Calculated properties

Task: estimate the a hybrid's calculation of manganese's light (HSE06 ΔSCF on r²SCAN+U's structure, scaled to measurement) result for CaO2 (calcium oxide) (C2/c, No. 15).
Answer: Eem(Mn²⁺) 1.47 eV

Q: What does PBE bands corrected to HSE06 with PBE electron-phonon scattering, in an energy-diffusion equation give for 20 µm of 4H-Al3GaN4, doped to 4e15 cm⁻³?
A: The electric field for an electron ionisation coefficient of 10⁴ cm⁻¹ is 6.31 MV/cm.

Q: What does DFT-r2SCAN give for KNaO (potassium sodium oxide) (Pnma, No. 62)?
A: The ρ_calc is 2.75 g/cm³, the energy above the lowest-energy combination of other phases is 12 meV atom⁻¹ and the cohesive energy of the solid is 2.84 eV atom⁻¹.

Q: What does r²SCAN+rVV10 give for Ca(OH)2 (Pnma, No. 62)?
A: The calculated smallest direct gap is 5.30 eV.

Task: estimate the DFT-r2SCAN result for the (001) surface of HfGaSb (hafnium gallium antimonide) (P4/nmm, No. 129).
Answer: surface energy γ 0.56 J m-2

Q: What does DFT-HSE06 give for TlAlS2 (thallium aluminum sulfide) (C2/m, No. 12)?
A: The calculated electronic band gap is 2.94 eV.

Q: What does DFT-r2SCAN give for SmY2Pd2 (R-3)?
A: The atomic volume is 24.8 Å³ per atom.

Task: estimate the DFT-r2SCAN result for La2NiRu intermetallic (Pm-3m, No. 221).
Answer: calculated electronic band gap 0.00 eV

Task: estimate the DFT-r2SCAN result for In(SeO4)(OH) (Cc, No. 9).
Answer: atomic volume 13.3 Å³ per atom

Q: What does r²SCAN+rVV10 give for the (010) surface of BeInF3 (beryllium indium fluoride) (Pbcm, No. 57)?
A: The VBM depth below vacuum is 6.42 eV.

Q: What does DFT-r2SCAN give for UNi4In intermetallic (F-43m, No. 216)?
A: The ρ_calc is 11.36 g/cm³, the energy above the lowest-energy combination of other phases is 1 meV atom⁻¹ and the cohesive energy of the solid is 4.65 eV atom⁻¹.

Experimentally, PbI2 (P-3m1) has a density of 6.2 g/cm³ (hexagonal, layered).
Task: estimate the rev-vdW-DF2 result for 2H-PbI2 (P-3m1).
Answer: ρ_calc 6.01 g/cm³ and energy above the lowest-energy combination of other phases -634 meV atom⁻¹

Q: What does DFT-r2SCAN give for B4AsP3 (P-43m, No. 215)?
A: The K0 is 162 GPa.

Task: estimate the RPBE result for the (001) surface of Ca2Zn intermetallic (I4/mmm, No. 139).
Answer: adsorption energy of atomic nitrogen at the GGA-RPBE level -0.42 eV

Q: What does r²SCAN hyperfine tensors give for the negatively charged NV center in cubic SiC strained by (+1%, +1%, 0%) with ¹³C and ²⁹Si abundances of 1% and 3.5%?
A: The number of nuclear memories per center is 0.642.

Q: What does our DFT code (r²SCAN) give for the NV⁻ defect in diamond strained by (−0.3, −0.3, +1)%?
A: The zero-phonon line (ZPL) is 2.127 eV, the Huang–Rhys vibronic coupling parameter S is 2.59, the inverse radiative decay rate is 18.9 ns and the Stark-shift dipole moment in the z direction is 2.54 D.

Task: estimate the DFT-PBEsol result for ThCoGe2 (thorium cobalt germanide) (Cmcm, No. 63).
Answer: atomic volume 18.0 Å³ per atom

Q: What does DFT-r2SCAN give for the (101) surface of Ca2AcPtGe2 (calcium actinium platinum germanide) (Pnma, No. 62)?
A: The vacuum work function is 2.29 eV.

Measurements on Gd2O3 (Ia-3) find a formation enthalpy of -1819.6 kJ/mol (298.15 K).
Task: estimate the DFT-r2SCAN result for hexagonal Gd2O3 (P-3m1).
Answer: formation energy -3.69 eV atom⁻¹

Task: estimate the DFT-r2SCAN result for LiAlF4 (lithium aluminum fluoride) (P2_1/c, No. 14).
Answer: ρ_calc 3.15 g/cm³ and energy above the lowest-energy combination of other phases 9 meV atom⁻¹

Task: estimate the r²SCAN+rVV10 result for CaSnSe2 (R-3m).
Answer: Eb (hydrogenic acceptor) 2.60 meV, orbit radius of an acceptor-bound hole in the hydrogenic model 68.2 Å, hydrogenic donor ionization energy ED 2.56 meV, effective Bohr radius of a hydrogenic donor 70.2 Å and static dielectric constant for point-charge screening 41.0

Task: estimate the DFT-PBE result for VTc (Pm-3m).
Answer: formation energy -0.37 eV atom⁻¹

Q: What does VASP (PBE, half hole) give for the dimerized surface of NC–Si–Si–H units strained by +1.5%?
A: The ΔEB(N 1s) is -1.08 eV.

As measured, CeCo2Si2 (I4/mmm) has a volume of 15.34 Å³/atom (diffraction).
Q: What does DFT-r2SCAN give for CeCo2Si2 (cerium cobalt silicide) (I4/mmm, No. 139)?
A: The atomic volume is 15.2 Å³ per atom.